formula; symmetry; system; functional; remark; result; lab value
Ti2SnSe6; P-3m1; -; HSE06+D3(BJ); -; "calculated E_g^dir 0.694 eV; G_VRH 30.55 GPa; Young's modulus (Voigt–Reuss–Hill average) 74.80 GPa; elastic stiffness constant C11 133.9 GPa; elastic stiffness constant C12 30.19 GPa; elastic stiffness constant C13 15.69 GPa"; -
CsFeF6; R-3m; -; PBEsol; -; V/N 17.3 Å³/atom; -
Ti3Pt3Pb2Si; P3m1; -; PET-OMat-S (machine-learned potential); -; B_0 138 GPa; -
α-Ti; P63/mmc; uniaxial strain ε = +1% along [0001]; spline MEAM (force field); -; "strain energy E_s 0.783 meV/atom; stress along the uniaxial loading direction (positive for tension) 1.437 GPa"; -
PdPt3Zn4; P4/mmm; -; HISS; without LO-TO splitting; highest optical phonon frequency at Γ 216 cm^-1; -
Th4N4ClF3; Cm; -; PBEsol; -; V/N 18.0 Å³/atom; -
uzonite (As4S5); -; at 1 GPa; r2SCAN+D3(BJ); -; V/N 23.8 Å³/atom; As4S5 (P21/m) at ambient pressure: volume 25.16 Å³/atom (diffraction)
Cs2CrF5; P4/mmm; -; r2SCAN; doubtful; reciprocal of the direction-averaged inverse hole effective mass 8.296 m_0; -
Ba2LaNbO6; I4/m; +1.6% strain along the [100] axis, no transverse cell relaxation; revM11; -; calculated E_g^dir 10.25 eV; -
BaTeO3; P21/m; -; PBEsol; -; Debye temperature derived from elastic moduli 252.4 K; -
Hf2TiN; P63/mmc; -; MACE-MPA-0 (machine-learned potential); -; "elastic stiffness constant C44 61.13 GPa; Poisson's ratio (Hill) 0.293; polycrystalline longitudinal elastic wave velocity v_l 5.102 km s⁻¹; speed of sound (shear waves, polycrystal) 2.759 km s⁻¹; Debye temperature derived from elastic moduli 361.4 K"; -
PbLaO2F; P21/m; -; SevenNet-0 (machine-learned potential); without LO-TO splitting; highest optical phonon frequency at Γ 458 cm^-1; -
NiPdCu8In2; Immm; -; SG4; -; V/N 13.1 Å³/atom; -
B2NP; P3m1; (10-10)-plane biaxial strain: +3%; PET-OMAD-S (machine-learned potential); -; V/N 9.1 Å³/atom; -
Al2NP; P-4m2; -; LDA; without LO-TO splitting; highest optical phonon frequency at Γ 633 cm^-1; -
BaSrAg2S2Se; Cm; -; r2SCAN; -; enthalpy of formation -1.42 eV per atom; -
NaFeO3; R-3c; -; LDA; not the ground state; magnetic moment 0.00 μ_B/atom; -
Mg3ZnO4; Pm-3m; (001)-plane biaxial strain: +1%; r2SCAN; -; "mass density 4.419 g/cc; ⟨d_NN⟩ 2.094 angstrom; shortest O–neighbor distance in the first coordination shell 2.094 angstrom; longest center-to-vertex distance in the O coordination polyhedron 2.130 angstrom; lattice strain perpendicular to the (001) planes -0.725 %"; -
Bi2ScO4F; C2/m; -; BEEF-vdW; doubtful; reciprocal of the direction-averaged inverse hole effective mass 1.058 m_0; -
CrIr3; Pm-3m; +3% strain along the [111] axis, no transverse cell relaxation; PBEsol+DMFT; -; "maximum long-time d-shell magnetic moment in the paramagnetic phase 1.245 μB; largest instantaneous d-electron local moment 2.394 μB; quasiparticle mass enhancement 1/Z 1.948"; -
V2MoRh; Fm-3m; -; PBEsol; -; room-temperature resistivity 50.1 μΩ·cm; -
2H-VTe2; P63/mmc; -; r2SCAN+D3(BJ); -; magnetic moment 0.33 μ_B/atom; -
Ti3Ru4Cu; R-3m; -; OFR2; -; density of states N(E) averaged over approximately E_F ± 0.2 eV 0.689 states/eV per atom; -
CoGe2Al6; P-62m; -; HISS; -; calculated energy gap 0.00 eV; -
InAl3S4; P63mc; -; HSE06+D3(BJ); -; "calculated E_g^dir 3.072 eV; reciprocal of the direction-averaged inverse hole effective mass 0.583 m_0; G_VRH 23.58 GPa; Young's modulus (Voigt–Reuss–Hill average) 59.03 GPa; elastic stiffness constant C11 112.4 GPa; elastic stiffness constant C12 33.36 GPa"; -
Al5P3As2; R3m; +2.4% biaxial strain in the (0001) plane; r2SCAN; without LO-TO splitting; highest optical phonon frequency at Γ 461 cm^-1; -
LaZrBiO6; P312; -; LDA; -; enthalpy of formation -2.76 eV per atom; -
NbOsAs; F-43m; -; PET-OMat-S (machine-learned potential); -; B_0 189 GPa; -
MgSnF6; C2/m; -; r2SCAN; without LO-TO splitting; highest optical phonon frequency at Γ 642 cm^-1; -
CuGa3P2Te2; P-4m2; -; r2SCAN; -; reciprocal of the direction-averaged inverse hole effective mass 0.219 m_0; -
InGa5ScN7; R3m; -; PBEsol; doubtful; "ε_∞ (isotropic average) 6.679; static refractive index n(0) averaged over directions 2.584"; -
La2RhAuC; P4/mmm; -; r2SCAN+D3(BJ)+SOC; -; enthalpy of formation -0.64 eV per atom; -